compound, space group, system, theory, remark, result, experimental value
Li4HfPtO6, No. 5, -, SevenNet-l3i5 (machine-learned potential), -, shear modulus (Hill average) 38.91 GPa; Young's modulus (Hill average) 101.4 GPa; highest zone-centre vibration of the computed cell 583.7 cm⁻¹; energy of mixing from Li2PtO3 and Li2HfO3 in the C2/m structure 7.490 meV/atom; Poisson's ratio (Hill average) 0.302; longitudinal speed of sound in a polycrystal 4.455 km/s, -
D03 Fe3Ge, -, +2.4% strain applied along the [111] axis, PBEsol, without LO-TO splitting, highest zone-center phonon 271 cm⁻¹, -
MgZn5S2Te4, P3m1, -, PBEsol, -, hole mass (harmonic mean over directions) 0.268 m_e; shear modulus (Hill average) 21.24 GPa; Young's modulus (Hill average) 56.13 GPa; elastic constant C11 85.17 GPa; elastic constant C12 35.74 GPa, -
Li2MgZnAs2, No. 115, "m/n superlattice, m = 1, n = 1", PBEsol, doubtful, static dielectric constant 15.9, -
fluorite-type PtAl2, Fm-3m, -, LDA, -, lowest optical phonon at the zone centre (negative if imaginary) 243.4 cm⁻¹, -
WZrC2, R-3m, -, r²SCAN, -, volume 11.5 Å³ per atom, -
PbO, No. 87, -, rVV10, -, theoretical smallest direct gap 1.230 eV, "PbO (P4/nmm): smallest direct gap = 2.84 eV (300 K, optical absorption)"
Ga4Sb3P, P-43m, -, r²SCAN, -, volume 26.5 Å³ per atom, -